DFT results

Q: What does HISS give for a two-dimensional (2D) nanosheet of monoclinic ZrS$_3$ (P2$_1$/m) (1 layer)?
A: The calculated energy gap is 2.4 eV.
Experiment gives bulk ZrS3 (P21/m) a band gap of 2.0 eV (roughly, at an unstated temperature).

Q: What does r²SCAN give for Nb substituting for Ta in A15 Ta3Au (Pm-3n) (1 in 24) (remark: doubtful: the average over energy may be far from the value at the Fermi level itself, and can even change the other way)?
A: The density of states within about 0.4 eV of the Fermi energy is 1.070 states/eV per atom.

Task: estimate the GGA-PBEsol result for the tetragonal MgCu$_4$P$_2$(001) surface (P4$_2$/mnm) (3.7 Å film).
Answer: γ$_{surf}$ 1.0 J/m^2

Task: estimate the HISS result for the trigonal SrTa$_2$O$_6$(11$\bar{2}$0) surface (P$\bar{3}$1m) (5.3 Å film).
Answer: VBM depth below vacuum 8.4 eV

Task: estimate the r2SCAN+SOC result for a neutral vacant Zr site in hexagonal Zr$_2$AuC (P6$_3$/mmc) (32-atom cell).
Answer: density of states within about 0.4 eV of the Fermi energy 0.645 states/eV per atom

Task: estimate the r²SCAN result for a Ca dopant on a Mg site (site 1 of 2) in tetragonal Mg$_3$CrPt$_{12}$ (P4/mmm) (1 in 6).
Answer: substitution energy E$_{sub}$ 0.1 eV

Q: What does SevenNet-l3i5 (machine-learned potential) give for V12Al3Sn (Fm-3)?
A: The largest normal-mode wavenumber at the simulation cell's Brillouin-zone center is 325.0 cm⁻¹.

Q: What does rev-vdW-DF2 give for a sheet of BiSbSeTe2 (Cm) (1 layer)?
A: The calculated energy gap is 0.8 eV.